crystal  space group  case  measured  theory  remark  result
Al2YLaO6  P4/mmm, No. 123  1 + 1 superlattice  -  PBEsol  -  relative permittivity ε_r (electronic contribution, averaged over directions) 4.772; strong-absorption onset (α = 10 μm⁻¹) 4.626 eV; reflectivity at 589 nm 15.03 %; n at 589 nm 2.266; extinction coefficient at 589 nm 0.000; n at 193 nm 2.688
InAlMn6Cr4  P4/mmm, No. 123  1 + 1 superlattice  -  optB86b-vdW  -  DOS within ~0.4 eV of E_F 0.957 states/eV per atom
Li2Se2AsPS2  Pm, No. 6  1 + 1 superlattice  -  PBEsol  -  isotropic shear modulus μ (Hill approximation) 23.82 GPa; E_VRH 58.72 GPa; Poisson's ratio from the Hill-averaged bulk and shear moduli 0.233; longitudinal acoustic velocity (polycrystalline average) 4.291 km s⁻¹; speed of sound (shear waves, polycrystal) 2.532 km s⁻¹; Debye characteristic temperature from elastic data 312.5 K
Ru2LaAsSi  I4mm, No. 107  -  -  r2SCAN  -  cell volume per atom 18.2 Å³/atom
W3V  Immm, No. 71  -  -  AM05  doubtful: it includes the strain energy of another functional's geometry  ΔE_f -0.07 eV atom⁻¹
AuCdTi2  P21/m, No. 11  2 + 2 superlattice  -  r2SCAN  doubtful: the average over energy may be far from the value at the Fermi level itself, and can even change the other way  DOS within ~0.4 eV of E_F 0.753 states/eV per atom
Nb2InScO8  P2, No. 3  1 + 1 superlattice  -  PBEsol  -  isotropic shear modulus μ (Hill approximation) 66.76 GPa; E_VRH 177.9 GPa; largest normal-mode wavenumber at the simulation cell's Brillouin-zone center 796.9 cm⁻¹; Poisson's ratio from the Hill-averaged bulk and shear moduli 0.332; longitudinal acoustic velocity (polycrystalline average) 6.923 km s⁻¹; speed of sound (shear waves, polycrystal) 3.472 km s⁻¹
CuLiRu2Sc4  P4/nmm, No. 129  2 + 2 superlattice  -  PET-OMat-S (machine-learned potential)  -  ΔE_f -0.40 eV atom⁻¹
Ag2CaSrAsP  P-3m1, No. 164  2 + 2 superlattice  -  AM05  -  cell volume per atom 22.2 Å³/atom
Pt3PdCoNiSi3Ge3  P1  2 + 2 superlattice  -  HSE06  -  calculated energy gap 0.00 eV
Nb2S3  P21/m, No. 11  -  -  r2SCAN  doubtful: the cell's symmetry or starting geometry may have kept it from a lower structure  DOS within ~0.4 eV of E_F 0.459 states/eV per atom
CoPt3  Pm-3m  -  volume 14.06 Å³/atom (diffraction)  EAM (force field)  -  cell volume per atom 13.9 Å³/atom
PdV5  P4/mmm, No. 123  -  -  OFR2  -  DOS within ~0.4 eV of E_F 1.177 states/eV per atom
NbPt3  I4/mmm  -  NbPt3 (P21/m): volume 15.35 Å³/atom (diffraction)  HSE06  -  cell volume per atom 15.5 Å³/atom
Ni2B  I4/mcm, No. 140  -  a = 4.993, c = 4.249 Å (CuAl2 type), density 7.9 g/cm³ (298 K)  r2SCAN  -  cell length a 4.927 angstrom; c 4.214 angstrom; mass density 8.323 g/cm^3; mean nearest-neighbour distance 2.111 angstrom; Ni–neighbour distance averaged over the 15 closest atoms 2.446 angstrom
AgCuBa2Sb2  P-3m1, No. 164  2 + 2 superlattice  -  r2SCAN  -  ΔE_f -0.87 eV atom⁻¹